DFT results

Ti2CN (space group R-3m), at 7.5 GPa by r2SCAN+rVV10 -> electronic density of states near the Fermi level (within about 0.2 eV) 0.308 states/eV per atom, Fermi-surface average of vF 6.434 10⁵ m/s
NaCu3F7 (space group C2/c), -3% biaxial strain in the (010) plane by GGA-PBE (remark: doubtful) -> average volume per atom 12.4 Å³/atom; vs expt.: unstrained NaCu3F7 (C2/c): volume = 12.06 Å³/atom (diffraction)
CoCuInSb (space group Pmn21) by r²SCAN -> calculated band gap 0.00 eV
Ta8Nb2B5 (space group C2/m) by SevenNet-0 (machine-learned potential) -> incompressibility 168 GPa
FeAlF5 (space group Immm), +0.75% uniaxial strain along [010] by GGA-PBEsol -> max. atomic spin moment ms 3.562 Bohr magnetons, E(ε) − E(0) 0.158 meV atom⁻¹, uniaxial stress (tension positive) 1.065 GPa
vanadium hemicarbide (V2C) (space group P-3m1) by PET-MAD-S 1.6 (machine-learned potential) -> E_f -0.60 eV atom⁻¹; vs expt.: V2C (phase not stated): formation enthalpy = -147.4 kJ/mol
In5Al3P8 (space group R3m), R3m order with 38% unlike pairs by GFN1-xTB (tight binding) -> average volume per atom 24.4 Å³/atom
tantalum(IV) carbide (TaC) (space group P-6m2), on the lattice of MoC by BLYP -> electronic density of states near the Fermi level (within about 0.2 eV) 0.738 states/eV per atom, Fermi-surface average of vF 4.032 10⁵ m/s
FeWS3Se (space group P3m1), at 0.5 GPa by rev-vdW-DF2 -> relative volume variation -1.064 %
BST 50/50 (BaSrTi2O6) (space group Fm-3m), -0.5% uniaxial strain along [110] by r²SCAN -> effective mass of electrons 0.62 m₀
potassium metaniobate (KNbO3) (space group Amm2), -1.5% biaxial strain in the (100) plane by r²SCAN (remark: doubtful: it includes the strain energy of another functional's geometry) -> E(ε) − E(0) 9.460 meV atom⁻¹
Li2NbBiO6 (space group R3), -1% uniaxial strain along [0001] by HSE06@PBE -> calculated lowest direct bandgap 3.116 eV